Calculated properties

At the BLYP level, tetragonal Mg6RhAg in I4/mmm shows a volume of 20.2 A^3/atom.
According to PET-OMAD-S (machine-learned potential), trigonal La2AgIn3 in P3m1 has a volume of 26.4 A^3/atom.
According to HSE06, cubic Ca2AlTaO6 in Fm-3m has a volume of 11.3 A^3/atom.
According to PBEsol, Pd4Si in Cmmm has a volume of 14.9 A^3/atom.
According to LDA, monoclinic La2Fe2Al2C in C2/m ((001)-plane biaxial strain: +1.6%) has a volume of 18.1 A^3/atom.
According to r2SCAN+D3(BJ)-ATM, hexagonal Ti4AlGeN2 in P-6m2 has a volume of 12.8 A^3/atom.
According to TPSSh, trigonal MgBe5S2Te4 in P3m1 has a volume of 21.4 A^3/atom.
At the PET-OMAD-S (machine-learned potential) level, monoclinic InGa2NAs2 in Cm shows a volume of 19.7 A^3/atom.
According to r2SCAN, SrNi2Si2N in I4/mmm (+1% uniaxial strain along [100]) has a volume of 14.5 A^3/atom.
According to CHGNet 0.3.0 (machine-learned potential), tetragonal La2NiP2 in I4/mmm ((100)-plane biaxial strain: -1.5%) has a volume of 24.6 A^3/atom.
At the HSE06 level, HgIn4Sb4S in R3m shows a volume of 33.5 A^3/atom.
At the HSE06 level, monoclinic SrSn2As2 in C2/m shows a volume of 28.0 A^3/atom. In the lab, SrSn2As2 (R3m) shows a volume of 27.27 Å³/atom (diffraction).
According to rigid-ion Morse (force field), rock-salt BaO in Fm-3m (under 1 GPa) has a volume of 20.5 A^3/atom.
At the r2SCAN level, orthorhombic TiAuAl in Immm shows a volume of 16.2 A^3/atom.
At the PBEsol level, BaMn2Bi2 in I4/mmm (at 1.5 GPa) shows a volume of 26.4 A^3/atom.
At the optB88-vdW level, monoclinic Ti2TaAl3 in P2/m shows a volume of 16.4 A^3/atom.